DFT results

Mo2Nb (I4/mmm)
functional: PET-MAD-S 1.6 (machine-learned potential)
V/N: 16 Å³ per atom

hexagonal TiB2, at 2.5 GPa
functional: PBE
V/N: 8 Å³ per atom
measured: TiB2 (P6/mmm) at ambient pressure: volume = 8.55 Å³/atom (diffraction)

LaZn (Pm-3m), -0.5% biaxial strain in the (110) plane
functional: revPBE
V/N: 27 Å³ per atom
measured: unstrained LaZn (Pm-3m): volume = 26.37 Å³/atom (diffraction)

ordered YAs0.5P0.5 (P4/mmm)
functional: LDA
V/N: 22 Å³ per atom

δ-TiH2 (Fm-3m), at 4.5 GPa
functional: MACE-MPA-0 (machine-learned potential)
V/N: 7 Å³ per atom
measured: TiH2 (Fm-3m) at ambient pressure: volume = 7.25 Å³/atom (diffraction)

zinc-blende ZnO, -2% biaxial strain in the (111) plane
functional: PBEsol
V/N: 12 Å³ per atom
measured: unstrained ZnO (P63mc): volume = 11.90 Å³/atom (293 K, diffraction)

MgGeN2 (R3m), -0.75% biaxial strain in the (0001) plane
functional: PET-MAD-S 1.6 (machine-learned potential)
V/N: 12 Å³ per atom

rock-salt SrS (Fm-3m)
functional: LDA
V/N: 26 Å³ per atom
measured: volume = 27.14 Å³/atom (diffraction)

Zn2CdSSe2 (I-4m2)
functional: PBE+D4
V/N: 24 Å³ per atom

NaNCO (R3m), +1% biaxial strain in the (11-20) plane
functional: r2SCAN
V/N: 14 Å³ per atom
measured: unstrained NaNCO (R3m): volume = 13.93 Å³/atom (diffraction)

CdI2-type PdTe2, -3% uniaxial strain along [11-20]
functional: PBE
V/N: 25 Å³ per atom
measured: unstrained PdTe2 (P-3m1): volume = 23.90 Å³/atom (113 K, diffraction)

Al2PAs (R3m)
functional: PBEsol
V/N: 22 Å³ per atom

rutile-type SiO2
functional: LDA
V/N: 8 Å³ per atom
measured: volume = 7.79 Å³/atom (diffraction)

rock-salt TiN (Fm-3m), -3.6% uniaxial strain along [110]
functional: r2SCAN
V/N: 9 Å³ per atom
measured: unstrained TiN (Fm-3m): volume = 9.51 Å³/atom (diffraction)

diamond-cubic Ge (Fd-3m)
functional: PW91
V/N: 24 Å³ per atom
measured: volume = 22.63 Å³/atom (298 K, diffraction)

Ca2N (R-3m), -1.5% biaxial strain in the (0001) plane
functional: PET-OMAD-S (machine-learned potential)
V/N: 24 Å³ per atom
measured: unstrained Ca2N (R-3m): volume = 24.02 Å³/atom (298 K, diffraction)